DFT results

With DFT-r2SCAN, we obtain for SrMn₂As₂ (space group P3̄m1) a maximum atomic magnetic moment μ_max of 4.07 μB, a magnetization of 0.00 T and a ferromagnetic stabilization energy relative to the lowest competing magnetic order of -305 meV per magnetic atom. As measured, it has an ordered moment of 3.6 μB (trigonal CaAl2Si2-type, for Mn, neutron diffraction).
Calculations on FeF3 (space group P-31c) with r2SCAN+U yield a maximum atomic magnetic moment μ_max of 4.09 μB, a magnetization of 0.00 T and a ferromagnetic stabilization energy relative to the lowest competing magnetic order of -122 meV per magnetic atom. Experiment gives FeF3 (Fd-3m) an ordered moment of 3.32 μB (for Fe, by neutron scattering). Experiment gives FeF3 (R-3c) a saturation magnetisation of 0.004 T (300 K).
With r2SCAN+U, we obtain for layered LiCrO2 (space group R-3m) a maximum atomic magnetic moment μ_max of 2.41 μB, a magnetization of 0.00 T and a ferromagnetic stabilization energy relative to the lowest competing magnetic order of -45 meV per magnetic atom. Measurements on it find an ordered moment of 2.68 μB (for Cr, neutron diffraction).
Calculations on MnFe₄Co₅ (space group P4/m) with DFT-r2SCAN yield a maximum atomic magnetic moment μ_max of 3.40 μB, a magnetization of 2.42 T, a magnitude of the spin polarization at the Fermi level of 58 % and a ferromagnetic stabilization energy relative to the lowest competing magnetic order of 138 meV per magnetic atom.
With r2SCAN+U, we obtain for rutile-type iron(II) fluoride a maximum atomic magnetic moment μ_max of 3.45 μB, a magnetization of 0.00 T and a ferromagnetic stabilization energy relative to the lowest competing magnetic order of -19 meV per magnetic atom. When it is measured, the ordered moment is 4.05 μB (rutile, powder, for Fe, neutron diffraction). When FeF2 (amorphous) is measured, the saturation moment per atom is 1.3 μB (film, approximate; saturated at high field, below 21 K, magnetization).
Calculations on Mn₇NiSn (space group P3m1) with DFT-r2SCAN yield a maximum atomic magnetic moment μ_max of 3.79 μB, a magnetization of 0.00 T and a magnitude of the spin polarization at the Fermi level of 0.0 %.
Calculations on TiCo₃ (space group Fm3̄m) with DFT-r2SCAN yield a maximum atomic magnetic moment μ_max of 2.05 μB, a magnetization of 1.10 T, a magnitude of the spin polarization at the Fermi level of 42 % and a ferromagnetic stabilization energy relative to the lowest competing magnetic order of 58 meV per magnetic atom.
With DFT-r2SCAN, we obtain for LaCoFeO₆ (space group P312) a maximum atomic magnetic moment μ_max of 2.27 μB, a magnetization of 0.00 T and a ferromagnetic stabilization energy relative to the lowest competing magnetic order of -22.6 meV per magnetic atom.